When Al<sub>6</sub>CoCu<sub>2</sub>Ir<sub>2</sub>Ni [I4mm] is calculated with r2SCAN, the volume is 12.6 Å³/atom.
We ran PBEsol on InAl3P4 [P3m1] and found that its volume is 21.6 Å³/atom.
We ran PET-MAD-S 1.6 (machine-learned potential) on V3Te4 [P63/m] and found that its volume is 23.3 Å³/atom. In the lab, V3Te4 (C2/m) shows a volume of 22.29 Å³/atom (diffraction).
We ran LDA on tantalum disulfide [R-3m] (-1.6% uniaxial strain along [1-100]) and found that its volume is 18.3 Å³/atom. Experiment gives unstrained TaS2 (Fmm2) a volume of 35.06 Å³/atom (diffraction).
We ran r2SCAN+SOC on WRu2Cu [Fm-3m] and found that its volume is 13.7 Å³/atom.
When Ag<sub>3</sub>NbS<sub>2</sub>SeTe [Cm] (+1% biaxial strain in the (001) plane) is calculated with r2SCAN, the volume is 29.7 Å³/atom.
We ran r2SCAN on 15R-zinc sulphide (+1.6% biaxial strain in the (0001) plane) and found that its volume is 20.0 Å³/atom. When unstrained ZnS (15-layer polytype, R3m) is measured, the volume is 19.85 Å³/atom (diffraction).
We ran Tersoff (force field) on ordered Ge<sub>0.25</sub>Si<sub>0.75</sub> [R3m] (+0.8% biaxial strain in the (0001) plane) and found that its volume is 20.9 Å³/atom.
We ran PET-OMAD-S (machine-learned potential) on Ge<sub>3</sub>S<sub>4</sub>Sn<sub>3</sub>Te<sub>2</sub> [Cm] and found that its volume is 24.1 Å³/atom.
We ran PET-OMat-S (machine-learned potential) on LaPd<sub>2</sub>Y [P4/mmm] and found that its volume is 23.3 Å³/atom.
We ran r2SCAN+D3(BJ) on Cl<sub>2</sub>GaI [C2/m] (at 1.5 GPa) and found that its volume is 30.1 Å³/atom.
We ran PBEsol on Al<sub>2</sub>WZn [I-4m2] (at 10 GPa) and found that its volume is 13.6 Å³/atom.
When S<sub>5</sub>SeTiZr<sub>2</sub> [Cm] is calculated with r2SCAN+rVV10, the volume is 22.2 Å³/atom.
When B<sub>2</sub>Ni<sub>3</sub>Sc [P6/mmm] is calculated with PBEsol, the volume is 10.2 Å³/atom.
When NbNi<sub>2</sub>TiZn<sub>2</sub> [P-3m1] is calculated with r2SCAN+rVV10, the volume is 13.2 Å³/atom.
We ran HSE06+D3 on B<sub>2</sub>C<sub>8</sub>HgN<sub>8</sub> [P-3m1] (+3% biaxial strain in the (0001) plane) and found that its volume is 17.4 Å³/atom.
When MnCo3 [Pm-3m] is calculated with PET-OMat-S (machine-learned potential), the volume is 10.3 Å³/atom.
We ran r2SCAN+D3(BJ)-ATM on F<sub>6</sub>FrOs [R-3m] (+1% biaxial strain in the (10-10) plane) and found that its volume is 19.5 Å³/atom.
When Co<sub>4</sub>Pt<sub>5</sub> [I4/mmm] is calculated with PBEsol, the volume is 13.2 Å³/atom.
We ran r2SCAN on Be<sub>2</sub>P<sub>4</sub>SiSn [I-4] and found that its volume is 18.2 Å³/atom.
We ran optB88-vdW on Al<sub>4</sub>AsB<sub>2</sub>Sb<sub>5</sub> [P3m1] and found that its volume is 25.4 Å³/atom.
We ran rVV10 on Bi<sub>4</sub>ClI<sub>3</sub>Te<sub>4</sub> [Cm] and found that its volume is 38.1 Å³/atom.
When AuCuGa<sub>2</sub>Se<sub>2</sub>Te<sub>2</sub> [C2] is calculated with r2SCAN+SOC, the volume is 25.8 Å³/atom.
We ran HSE06 on AlNbO4 [F-43m] and found that its volume is 23.4 Å³/atom.
We ran HSE06 on SrPdO3 [P63mc] and found that its volume is 14.0 Å³/atom.
When HgIn<sub>4</sub>P<sub>4</sub>S [R3m] is calculated with SevenNet-0+D3(BJ) (machine-learned potential), the volume is 25.6 Å³/atom.
When cadmium oxide [Fm-3m] (-0.8% biaxial strain in the (001) plane) is calculated with LAK, the volume is 13.6 Å³/atom. Experiment gives unstrained CdO (Fm-3m) a volume of 12.94 Å³/atom (diffraction).
We ran r2SCAN on CNTi<sub>2</sub> [Pnnm] and found that its volume is 9.9 Å³/atom.
We ran BEEF-vdW on Rh<sub>5</sub>Ta<sub>3</sub> [Cmmm] and found that its volume is 15.6 Å³/atom.
We ran GFN1-xTB (tight binding) on ordered InAs<sub>0.8</sub>Sb<sub>0.2</sub> [I-4m2] (+2.4% uniaxial strain along [001]) and found that its volume is 29.5 Å³/atom.
When Cu3Au-type Pd<sub>3</sub>Sn is calculated with LDA, the volume is 15.3 Å³/atom. In experiments on Pd3Sn (Pm-3m), the volume is 15.71 Å³/atom (diffraction).
We ran PET-MAD-S 1.6 (machine-learned potential) on stannite-type copper zinc germanium selenide (-1.2% uniaxial strain along [100]) and found that its volume is 21.8 Å³/atom. In experiments on unstrained Cu2ZnGeSe4 (I-42m), the volume is 21.73 Å³/atom (diffraction).